Formula, Symmetry, Case, Theory, Remark, Result, experimental value
MgSO₄, "Pmn2₁, No. 31", "Li(Mg), 1 of 4 replaced", HSE06, doubtful: this method may have relaxed the cell to another structure than the given one, calculated largest gap near EF 6.444 eV; calculated gap between the highest occupied and lowest unoccupied levels 0.866 eV, -
Zn₃S₂Se, "P-4m2, No. 115", "Br(S) (site 2 of 2), 1 of 16 replaced", HSE06, -, calculated largest gap near EF 2.542 eV; calculated gap between the highest occupied and lowest unoccupied levels 0.000 eV, -
HgNO₃I, "Pnma, No. 62", "neutral Liᵢ, 48-atom supercell", HSE06+D3(BJ), "doubtful: a missing or small moment may come from starting with too little spin, or none", calculated largest gap near EF 2.764 eV; calculated gap between the highest occupied and lowest unoccupied levels 0.000 eV, -
GeS2, I-42d, -, HSE06, -, calculated largest gap near EF 3.790 eV; calculated gap between the highest occupied and lowest unoccupied levels 3.790 eV, GeS2 (amorphous): optical gap 3.15 eV
PtBr₂I₂, "P-1, No. 2", -, HSE06+D3(BJ), -, calculated largest gap near EF 1.758 eV; calculated gap between the highest occupied and lowest unoccupied levels 1.758 eV, -
orthorhombic InLaO₃, "Pnma, No. 62", "Re(In), 12.5% Re-doped", HSE06, -, calculated largest gap near EF 2.255 eV; calculated gap between the highest occupied and lowest unoccupied levels 1.171 eV; cell spin magnetic moment 2 Bohr magnetons; largest on-site spin moment 1.223 Bohr magnetons, -
In₂Te₅, "C2/m, No. 12", "neutral V(Te) (next to 4 Te), 35-atom supercell", rVV10, -, calculated largest gap near EF 0.244 eV; calculated gap between the highest occupied and lowest unoccupied levels 0.000 eV, -
Cd6SnO8, Fm-3m, "neutral O vacancy (5-fold site), 30-atom cell", DD-RSH-CAM, -, calculated largest gap near EF 0.701 eV; calculated gap between the highest occupied and lowest unoccupied levels 0.701 eV, -
SrCF, C2/m, "B substituting for C, 1 in 8", DD-r²SCANH, -, calculated largest gap near EF 4.462 eV; calculated gap between the highest occupied and lowest unoccupied levels 4.462 eV; cell spin magnetic moment 1 Bohr magnetons; largest on-site spin moment 0.208 Bohr magnetons, -
Al5P2Sb3, Imm2, "neutral Sb vacancy (site 2 of 2), 30-atom cell", rMGGAC, -, calculated largest gap near EF 0.280 eV; calculated gap between the highest occupied and lowest unoccupied levels 0.279 eV, -
O₂I, "P2₁/c, No. 14", "neutral V(I) (4-fold site), 24-atom supercell", DSH, doubtful, calculated largest gap near EF 2.782 eV, -
Ti₂HfSiO₈, "P2, No. 3", "F(O) (next to 1 Si), 1 of 16 replaced", RS-DDH, -, calculated largest gap near EF 2.990 eV; calculated gap between the highest occupied and lowest unoccupied levels 1.320 eV; cell spin magnetic moment 1 Bohr magnetons; largest on-site spin moment 0.721 Bohr magnetons, -
wurtz-stannite HgCu₂SiS₄, -, "Zn(Hg), 1 of 4 replaced", HSE06, -, calculated largest gap near EF 1.852 eV; calculated gap between the highest occupied and lowest unoccupied levels 1.852 eV, -
Al₂Ga₃InN₆, "P31m, No. 157", "O(N) (next to 1 Al and 3 Ga), 1 of 18 replaced", LDA, -, calculated largest gap near EF 1.966 eV; calculated gap between the highest occupied and lowest unoccupied levels 0.000 eV, -
Cd5HgS2Te4, P3m1, -, PBE0, -, calculated largest gap near EF 1.419 eV; calculated gap between the highest occupied and lowest unoccupied levels 1.419 eV, -
WO3, P63/mcm, "F substituting for O (next to 1 W), 1 in 18", SCAN+rVV10, -, calculated largest gap near EF 1.296 eV; calculated gap between the highest occupied and lowest unoccupied levels 0.000 eV, undoped WO3 (phase not stated): band gap 2.8 eV (orthorhombic)
ZnCd₂Te₃, "P1, No. 1", "Se(Te) (site 6 of 6), 1 of 12 replaced", DSH, -, calculated largest gap near EF 1.660 eV; calculated gap between the highest occupied and lowest unoccupied levels 1.660 eV, -
cubic Y₂O₃, "Ia-3, No. 206", "Na(Y) (site 1 of 2), 1 of 16 replaced", LDA, -, calculated largest gap near EF 4.059 eV; calculated gap between the highest occupied and lowest unoccupied levels 0.000 eV, undoped Y2O3 (Ia-3): band gap 5.8 eV
chalcopyrite SnZnAs₂, "I-42d, No. 122", -, PBE0, -, calculated largest gap near EF 1.257 eV; calculated gap between the highest occupied and lowest unoccupied levels 1.257 eV, "band gap 0.73 eV (chalcopyrite, 300 K)"
BiTeO4, Cc, "neutral Bi-on-Te antisite (6-fold site), 24-atom cell", r2SCAN, -, calculated largest gap near EF 1.702 eV; calculated gap between the highest occupied and lowest unoccupied levels 0.000 eV, -
CdAgKS₂, "P2/c, No. 13", "neutral Sᵢ, 30-atom supercell", HSE06, -, calculated largest gap near EF 2.938 eV; calculated gap between the highest occupied and lowest unoccupied levels 2.938 eV, "undoped CdAgKS2 (alloy, P-3m1): band gap 1.92 eV (diffuse reflectance)"
Y3Sc3In2N8, Pm, -, HSE06, -, calculated largest gap near EF 1.579 eV; calculated gap between the highest occupied and lowest unoccupied levels 1.579 eV, -
CuGaCl2I2, P1, "neutral Cu vacancy, 36-atom cell", PBEsol, -, calculated largest gap near EF 2.234 eV; calculated gap between the highest occupied and lowest unoccupied levels 0.000 eV, -
double perovskite TaAlSr₂O₆, "Fm-3m, No. 225", "Sb(Al), 1 of 4 replaced", PBEsol, -, calculated largest gap near EF 1.763 eV; calculated gap between the highest occupied and lowest unoccupied levels 1.763 eV, -